First-principles data

Pd2BaCSe in P4mm, no. 99 by LDA => formation energy -0.25 eV per atom
Al2Ga3InP6 in P-4m2, no. 115, biaxially strained by -3% in the (110) plane, cell otherwise fixed by PBE0@PBE => calculated band gap 2.51 eV
Ag2HgSnSe4 in I-42m by PBEsol => formation energy -0.20 eV per atom
hcp Cd, +2.25% axial strain in the [11-20] direction by PBEsol => volume 21.0 Å³ per atom; vs measured: unstrained Cd (P63/mmc): volume = 21.59 Å³/atom (diffraction)
VTaN2 in P3m1, no. 156 by PET-MAD-S 1.6 (machine-learned potential) => formation energy -1.00 eV per atom
double perovskite Ba2ScTaO6 in Fm-3m, P4/mmm order with 100% unlike pairs by MACE-MPA-0+D3(BJ) (machine-learned potential) => formation energy -3.43 eV per atom
Ta2O5 in Cmmm, no. 65 by PBE => hole mass (harmonic mean over directions) 2.077 m_e
Ni3PdFe3Mn in P4mm, no. 99, +1% axial strain in the [110] direction by PBE => lattice constant a 2.628 Å, lattice constant c 14.21 Å, density 8.545 g/cm³, mean distance to the nearest neighbour 2.527 Å, shortest distance from Pd to its first shell of neighbours 2.628 Å, longest distance from Pd to its first shell of neighbours 2.745 Å
B6O in R-3m, no. 166, +1.6% axial strain in the [1-100] direction by r2SCAN+rVV10 => electron effective mass 0.33 electron masses
AlB2As3 in P-6m2, no. 187 by PBE+D3(BJ) => density 4.301 g/cm³, mean distance to the nearest neighbour 2.096 Å, lattice constant a 3.389 Å, lattice constant c 21.21 Å, mean distance from the As site to its 3 nearest neighbours 2.158 Å
AlBN2 in Pmm2, no. 25, pressurized to 6 GPa by PBE0 (remark: doubtful: the step to a band edge, which was taken from another method's bands, may not hold here) => calculated band gap 4.61 eV
GaIn3O6 in R3, no. 146, biaxially strained by +2% in the (0001) plane, cell otherwise fixed by PBEsol => mean distance to the nearest neighbour 2.081 Å, shortest distance from O to its first shell of neighbours 2.003 Å, longest distance from O to its first shell of neighbours 2.312 Å
Fe6NbGe6 in P6/mmm, no. 191, [1-100]–[0001] shear strain: +3% by PBE => density of states within about 0.4 eV of the Fermi level 0.867 states/eV per atom, spin polarisation near the Fermi level -23.68 %, largest spin moment on one atom 1.984 μB, energy relative to the unstrained cell 2.747 meV/atom, shear stress 2.147 GPa; vs measured: unstrained Fe6NbGe6 (P6/mmm): ordered moment = 2.05 μB (for Fe, 2 K, powder neutron diffraction)
Al4ZnCdO8 in F-43m, no. 216 by PBE => formation energy -2.52 eV per atom
Ti3VNi2Al6 in P2/m by PBE => volume 14.6 Å³ per atom
BiSb3Te6, sheet by PBE (remark: doubtful) => hole mass (harmonic mean over directions) 0.480 m_e
In2CuLiTe4 in I-4, no. 82 by PBE => calculated band gap 0.72 eV
W3MoS6Se2 in Cm, no. 8, +1.6% axial strain along [001] at fixed cross-section by rev-vdW-DF2 (remark: doubtful) => electron effective mass 0.56 electron masses
HfNbS4, sheet, -1% biaxial strain in its plane by LDA => density of states within about 0.2 eV of the Fermi level 0.375 states/eV per atom
Cu3Pt2 in I4/mmm, no. 139 by PBE => calculated band gap 0.00 eV
Si2CO6 in C222 by PBE => electron effective mass 0.55 electron masses
TiHf2O6 in C222 by r2SCAN (remark: without LO-TO splitting) => highest zone-center phonon 966 cm⁻¹
Zn4CdMgO6 in Cm, no. 8 by MACE-MPA-0+D3(BJ) (machine-learned potential) => shear modulus (Hill average) 34.57 GPa, Young's modulus (Hill average) 94.81 GPa, Poisson's ratio (Hill average) 0.371, longitudinal speed of sound in a polycrystal 5.614 km/s, transverse speed of sound in a polycrystal 2.541 km/s, elastic Debye temperature 364.9 K
ScGaN2 in P-4m2, no. 115 by PBEsol => formation energy -1.08 eV per atom